First-principles data

| Crystal | Theory | Volume per atom [A^3/atom] | expt. |
|---|---|---|---|
| chalcopyrite silver indium diselenide | PET-OMat-S (machine-learned potential) | 29.0 | volume 27.00 Å³/atom (diffraction) |